Calculated properties

Calculations on GaB5As6 [No. 25] (-3% strain applied along the [001] axis) with DFT-LDA yield a computed min. direct gap of 0.271 eV.
Calculations on δ3-MoN with vdW-DF-cx yield an electronic DOS in a window of about ±0.4 eV centered on the Fermi energy of 0.399 states/eV per atom.
With DFT (PBE), we obtain for VTiO4 [No. 11] (-1.5% biaxial strain parallel to (100)) a unit cell dimension a of 5.981 Å, a lattice parameter b of 3.656 Å, a c-axis length of 8.886 Å, a ρ of 2.784 g/cm^3, a mean nearest-neighbor separation of 1.794 Å and a shortest V–neighbor distance in the first coordination shell of 1.704 Å.
With DFT-LDA, we obtain for GeSSe [Pc] an enthalpy of formation of -0.30 eV atom⁻¹.
With WC, we obtain for LuMn4Al8 [I4/mmm] an electronic DOS in a window of about ±0.4 eV centered on the Fermi energy of 0.659 states/eV per atom.
With DFT (PBEsol), we obtain for AlVSe3 [No. 155] a ρ of 5.277 g/cm^3, a mean nearest-neighbor separation of 2.519 Å, a unit cell dimension a of 6.365 Å, a c-axis length of 16.94 Å and a ⟨d⟩ from the Se site to its 4 NNs of 2.533 Å.
With PET-OMat-S (machine-learned potential), we obtain for Sn7Se6Te [No. 12] an average volume per atom of 28.5 A^3/atom.
Calculations on Fe2AsBr [No. 187] (spin polarisation off) with optB88-vdW (remark: doubtful: it includes the strain energy of another functional's geometry) yield an energy difference E − E(FM start) of 347.1 meV per Fe atom.
With r2SCAN meta-GGA, we obtain for ZrTa2HfSi4 [No. 25] (+2% biaxial strain parallel to (001)) an electronic DOS in a window of about ±0.2 eV centered on the Fermi energy of 0.385 states/eV per atom, an E(ε) − E(0) of 8.842 meV atom⁻¹ and a mean biaxial stress (tension positive) of 4.356 GPa.
With PET-MAD-S 1.6 (machine-learned potential), we obtain for W [No. 229] (-0.75% biaxial strain parallel to (110)) an average volume per atom of 15.8 A^3/atom. In experiments on unstrained W (Im-3m), the volume is 15.85 Å³/atom (diffraction).
Calculations on a sheet of CoNiBr4 (+1.5% biaxial strain in its plane) with LDA+U yield an electron affinity χ of 5.02 eV.
With DFT (PBE), we obtain for TiGe2O6 [No. 5] (-1% biaxial strain parallel to (010)) an average volume per atom of 15.8 A^3/atom.
With DFT-LDA, we obtain for Cu4YLi [No. 216] (-0.75% strain applied along the [110] axis) an electronic DOS in a window of about ±0.2 eV centered on the Fermi energy of 0.577 states/eV per atom, an E(ε) − E(0) of 0.218 meV atom⁻¹ and a uniaxial stress (+ tensile, − compressive) of -0.792 GPa.
Calculations on Hf2LuCsO6 [No. 38] (1.5 GPa) with PBEsol+U yield a computed band gap of 3.90 eV.
Calculations on TeI2 [No. 136] with DFT-LDA yield a computed min. direct gap of 0.670 eV.
With GW (G₀W₀@PBEsol), we obtain for cubic BP ((001) biaxial strain, ε∥ = +2.25%, ε⊥ = 0) a computed min. direct gap of 4.010 eV. Experiment gives BP (F-43m) a smallest direct gap of 4.25 eV (film, photo- and electroreflectance).
Calculations on Pb2Ir3Se2 [No. 166] with r2SCAN meta-GGA yield an enthalpy of formation of -0.09 eV atom⁻¹.
Calculations on tetragonal perovskite NbKO3 with DFT (PBEsol) yield an average volume per atom of 12.8 A^3/atom. When it is measured, the volume is 12.98 Å³/atom (diffraction).
With GW (G₀W₀@PBE), we obtain for ZnInSiN3 [No. 9] ((001) biaxial strain, ε∥ = +2.4%, ε⊥ = 0) a computed min. direct gap of 2.697 eV.
With r2SCAN meta-GGA, we obtain for ScHF2 [No. 123] (remark: doubtful) a hole effective mass mh* harmonically averaged over directions of 0.695 m₀.
Calculations on AlCo2Ti [No. 123] with DFT (PBEsol) yield an incompressibility of 192 GPa.
With SevenNet-l3i5 (machine-learned potential), we obtain for HfVCN [No. 160] (-0.5% biaxial strain parallel to (0001)) an E(ε) − E(0) of 0.933 meV atom⁻¹ and a mean biaxial stress (tension positive) of -2.880 GPa.
With HSEsol, we obtain for SnCd2Pb2Te5 [No. 160] (remark: doubtful: so small a gap may close between the k-points) a computed band gap of 0.05 eV.
Calculations on ordered Mg0.5Hg0.5Se [No. 160] (-0.8% biaxial strain parallel to (0001)) with DFT (PBE) yield a min. optical phonon freq. at Γ (imag. as negative) of 32.86 cm⁻¹.
With PBE+D3(BJ), we obtain for Ga2B4N5As [No. 156] a unit cell dimension a of 2.584 Å, a c-axis length of 22.39 Å, a ρ of 4.203 g/cm^3, a mean nearest-neighbor separation of 1.720 Å, a shortest B–neighbor distance in the first coordination shell of 1.492 Å and a longest B–neighbour distance in the first coordination sphere of 1.574 Å.
Calculations on W2AlAgO8 [No. 13] with DFT (PBEsol) yield an enthalpy of formation of -2.12 eV atom⁻¹.
Calculations on Zr2HfGeO8 [No. 21] with r2SCAN meta-GGA yield an enthalpy of formation of -3.25 eV atom⁻¹.
Calculations on SnPbO3 [No. 63] with r²SCAN+rVV10 yield a polycrystalline shear modulus in the Voigt-Reuss-Hill approximation of 52.27 GPa, a Hill Young's modulus EH of 134.6 GPa and a νH of 0.288.
With rigid-ion Morse (force field), we obtain for ordered Mg0.25Zn0.75O [No. 8] (-1.2% biaxial strain parallel to (100)) (remark: without LO-TO splitting) a highest Γ-point phonon frequency of 661 cm⁻¹.
With DFT (PBEsol), we obtain for AlGa2InSb4 [No. 25] (-1.5% strain applied along the [100] axis) an E(ε) − E(0) of 1.575 meV atom⁻¹ and a uniaxial stress (+ tensile, − compressive) of -1.132 GPa.
With DFT (PBE), we obtain for TlSr [No. 221] (+2.4% biaxial strain parallel to (001)) an electronic DOS in a window of about ±0.2 eV centered on the Fermi energy of 0.579 states/eV per atom, a mean Fermi velocity ⟨vF⟩ of 7.661 10⁵ m/s and a mean biaxial stress (tension positive) of 1.132 GPa.
With DFT (PBE), we obtain for WHf [No. 123] an electronic DOS in a window of about ±0.2 eV centered on the Fermi energy of 1.029 states/eV per atom and a mean Fermi velocity ⟨vF⟩ of 4.683 10⁵ m/s.